formula	space group	case	functional	volume per atom [A^3/atom]	experiment
Be2C	Fm-3m	-	HSE06+D3	6.4	volume = 6.77 Å³/atom (diffraction)
La$_2$CrO$_2$I$_4$	No. 2	-	r2SCAN+U	35.0	-
strontium calcium arsenide (Sr$_2$CaAs$_2$)	No. 36	-	r2SCAN meta-GGA	32.1	-
silver iron fluoride (AgFeF$_4$)	No. 148	-	r2SCAN meta-GGA	14.0	-
Cs2CrVF6	I4/mmm	-	r2SCAN+U	16.3	-
Bi$_2$CoO$_2$F$_4$	No. 2	-	r2SCAN+U	13.4	-
LaMg2Pd	Cmcm	-	DFT (PBE)	24.0	-
YOs2Be2	I4/mmm	no spin	r2SCAN meta-GGA	15.3	-
intermetallic Zr$_4$Cd$_2$In	No. 65	-	r2SCAN meta-GGA	21.8	-
lithium rhodium tin oxide (LiRhSnO$_4$)	No. 74	-	r2SCAN meta-GGA	11.7	-
barium vanadium tungsten oxide (Ba$_2$VWO$_6$)	No. 225	-	HSE06 hybrid DFT	13.3	-
K$_3$As$_2$F$_9$	No. 155	-	r2SCAN+rVV10	18.6	-